Co3Ni3GeSi5 (Pmm2), -1.5% biaxial strain in the (001) plane
functional: TASK
magnetization M: 0.12 μB per atom

cerium copper hafnium nitride (CeCuHf2N4) (Cmcm), (001) in-plane biaxial strain of +1.6%
functional: DFT (PBEsol)
magnetization M: 0.05 μB per atom

intermetallic ZrVCu2Pb4 (P4mm)
functional: SOGGA
magnetization M: 0.29 μB per atom

intermetallic MnIrCoSn (F-43m), +2% strain along [110], no Poisson relaxation
functional: DFT (PBEsol)
magnetization M: 1.25 μB per atom

intermetallic SrCaCo8Sn4 (I422)
functional: r2SCAN meta-GGA
magnetization M: 0.98 μB per atom

L21 InAu2Ce
functional: optPBE-vdW
remark: doubtful: the run may have ended in a false, metastable or unconverged electronic or spin state
magnetization M: 0.00 μB per atom

copper molybdenum chloride (Cu2MoCl6) (R-3), (0001) in-plane biaxial strain of -0.75%
functional: HSE06+D3(BJ)
magnetization M: 0.22 μB per atom

CoPt2 (I4/mmm), +2% biaxial strain in the (001) plane
functional: WC
magnetization M: 0.88 μB per atom

intermetallic Co3NiCu2 (P4mm), (001) in-plane biaxial strain of +0.5%
functional: DFT (PBEsol)
magnetization M: 0.89 μB per atom

Ge2MnSe4 (C2/m), parallel spin alignment
functional: BEEF-vdW
magnetization M: 0.46 μB per atom

scandium manganese chloride (ScMnCl5) (C2/c), 90° spiral spin structure
functional: DFT (PBEsol)
magnetization M: 0.00 μB per atom

calcium manganese phosphide (CaMn2P2) (I4/mmm), (001) in-plane biaxial strain of +0.5%
functional: DFT (PBEsol)
magnetization M: 0.40 μB per atom

iron titanium bismuth oxide (FeTi2BiO6) (I4mm), fixed ScTi2BiO6 cell
functional: WC
magnetization M: 0.43 μB per atom

nickel platinum fluoride (NiPtF6) (R-3)
functional: PBEsol+U
magnetization M: 0.25 μB per atom
measured: saturation moment per atom 0.136 μB (LiSbF6 type, 4.2 K, magnetization vs 1/H)

manganese hydride (MnH2) (I4/mmm), under an applied pressure of 10 GPa
functional: DFT-LDA
remark: not the ground state
magnetization M: 0.00 μB per atom

calcium chromium fluoride (CaCrF6) (Fm-3m)
functional: vdW-DF-C09
magnetization M: 0.25 μB per atom

intermetallic CoPd3 (Cmmm)
functional: PBEsol+SOC
magnetization M: 0.75 μB per atom
measured: CoPd3 (phase not stated): saturation moment per atom 0.85 μB (extrapolated to 0 K and infinite field, magnetic induction)

cobalt nickel lead germanide (CoNi3PbGe) (P3m1)
functional: DFT-LDA
magnetization M: 0.00 μB per atom

intermetallic NiAuPd3Ag (P-6m2)
functional: AM05
magnetization M: 0.19 μB per atom

intermetallic Hf2MnPt9 (P4/mmm), magnetic moments reversed on every other (110) plane
functional: mBEEF
magnetization M: 0.00 μB per atom

VSi3C4 (R3m), fixed NbSi3C4 cell
functional: r2SCAN meta-GGA
magnetization M: 0.12 μB per atom

Fe3Sn (P63/mmc)
functional: MS-PBEl
magnetization M: 1.77 μB per atom
measured: saturation moment per atom 1.7 μB (single crystal, 2 K, SQUID magnetometry)

V2MnS2Se2 (C2/m), parallel spin alignment
functional: WC
magnetization M: 0.71 μB per atom

L12 Sn3U
functional: DFT-LDA
remark: not the ground state; doubtful: a missing or small moment may come from starting with too little spin, or none
magnetization M: 0.00 μB per atom